Calculated properties

[r²SCAN+rVV10 shifted to the HSE06 gap] monoclinic Be(IO3)2 (C2/c): static refractive index n(0) = 1.92, electronic dielectric constant = 3.67, n at 589 nm = 1.96, long-wavelength refractive-index anisotropy = 0.166, birefringence at 589 nm = 0.179, Abbe number = 29
[r²SCAN shifted to the HSE06 gap] orthorhombic FrK2PtO2 (Pnnm): static refractive index n(0) = 1.94, electronic dielectric constant = 3.76, n at 589 nm = 1.95, long-wavelength refractive-index anisotropy = 0.087, birefringence at 589 nm = 0.136, energy at which direct absorption first reaches 1 per micrometre = 1.66 eV
[r²SCAN shifted to the HSE06 gap] rhombohedral Y2SeF4 (R-3m): static refractive index n(0) = 2.04, electronic dielectric constant = 4.14, n at 589 nm = 2.10, long-wavelength refractive-index anisotropy = 0.005, birefringence at 589 nm = 0.001, Abbe number = 23
[r²SCAN+rVV10 shifted to the HSE06 gap] orthorhombic In2Se3 (Imm2): static refractive index n(0) = 2.64, electronic dielectric constant = 6.96, n at 589 nm = 2.93, long-wavelength refractive-index anisotropy = 0.092, birefringence at 589 nm = 0.357, energy at which direct absorption first reaches 1 per micrometre = 1.40 eV; vs measured: In2Se3 (phase not stated): electronic permittivity = 9.53
[r²SCAN+rVV10 shifted to the HSE06 gap] RbAgCu2I4 (I222): static refractive index n(0) = 2.05, electronic dielectric constant = 4.19, n at 589 nm = 2.13, long-wavelength refractive-index anisotropy = 0.120, birefringence at 589 nm = 0.124, Abbe number = 17
[r²SCAN+rVV10 shifted to the HSE06 gap] tetragonal CaGaAlSe4 (P4/nbm): static refractive index n(0) = 2.43, electronic dielectric constant = 5.89, n at 589 nm = 2.55, long-wavelength refractive-index anisotropy = 0.149, birefringence at 589 nm = 0.173, Abbe number = 16
[r²SCAN+U+rVV10 shifted to the HSE06 gap] C2H7MnO8P (P21/c): static refractive index n(0) = 1.63, electronic dielectric constant = 2.66, n at 589 nm = 1.65, long-wavelength refractive-index anisotropy = 0.131, birefringence at 589 nm = 0.136, Abbe number = 62
[r²SCAN shifted to the HSE06 gap] tetragonal Ag2CuPSe4 (I-4): static refractive index n(0) = 3.00, electronic dielectric constant = 8.97, n at 589 nm = 3.73, long-wavelength refractive-index anisotropy = 0.002, birefringence at 589 nm = 0.083, energy at which direct absorption first reaches 1 per micrometre = 1.31 eV
[r²SCAN+rVV10 shifted to the HSE06 gap] triclinic C18H6F10 (P-1): static refractive index n(0) = 2.08, electronic dielectric constant = 4.32, n at 589 nm = 2.79, long-wavelength refractive-index anisotropy = 1.323, birefringence at 589 nm = 2.745, energy at which direct absorption first reaches 1 per micrometre = 2.34 eV
[r²SCAN shifted to the HSE06 gap] Ruddlesden-Popper SrSm2Al2O7: static refractive index n(0) = 1.93, electronic dielectric constant = 3.73, n at 589 nm = 1.96, long-wavelength refractive-index anisotropy = 0.030, birefringence at 589 nm = 0.030, Abbe number = 52
[r²SCAN+rVV10 shifted to the HSE06 gap] orthorhombic Tl2PbBr4 (Pbam): static refractive index n(0) = 2.18, electronic dielectric constant = 4.77, n at 589 nm = 2.30, long-wavelength refractive-index anisotropy = 0.061, birefringence at 589 nm = 0.075, Abbe number = 14
[r²SCAN+U shifted to the HSE06 gap] rhombohedral Rb2MnU3O12 (R-3m): static refractive index n(0) = 2.11, electronic dielectric constant = 4.46, n at 589 nm = 2.22, long-wavelength refractive-index anisotropy = 0.069, birefringence at 589 nm = 0.081, Abbe number = 13
[r²SCAN shifted to the HSE06 gap] monoclinic K3Lu(PO4)2 (P2_1/m): static refractive index n(0) = 1.62, electronic dielectric constant = 2.63, n at 589 nm = 1.63, long-wavelength refractive-index anisotropy = 0.015, birefringence at 589 nm = 0.016, Abbe number = 72
[r²SCAN+U+rVV10 shifted to the HSE06 gap] TiCl3 (P31): static refractive index n(0) = 1.93, electronic dielectric constant = 3.71, n at 589 nm = 1.99, long-wavelength refractive-index anisotropy = 0.053, birefringence at 589 nm = 0.066, energy at which direct absorption first reaches 1 per micrometre = 2.78 eV; vs measured: TiCl3 (P63/mcm): refractive index = 1.85 (at 700 nm, optical interference during film growth)
[r²SCAN shifted to the HSE06 gap] monoclinic BiMgTaO5 (P2_1/c): static refractive index n(0) = 1.97, electronic dielectric constant = 3.89, n at 589 nm = 2.02, long-wavelength refractive-index anisotropy = 0.037, birefringence at 589 nm = 0.040, Abbe number = 31
[r²SCAN shifted to the HSE06 gap] tetragonal LiSr4Si4N8F (P4nc): static refractive index n(0) = 2.00, electronic dielectric constant = 4.02, n at 589 nm = 2.05, long-wavelength refractive-index anisotropy = 0.002, birefringence at 589 nm = 0.003, Abbe number = 31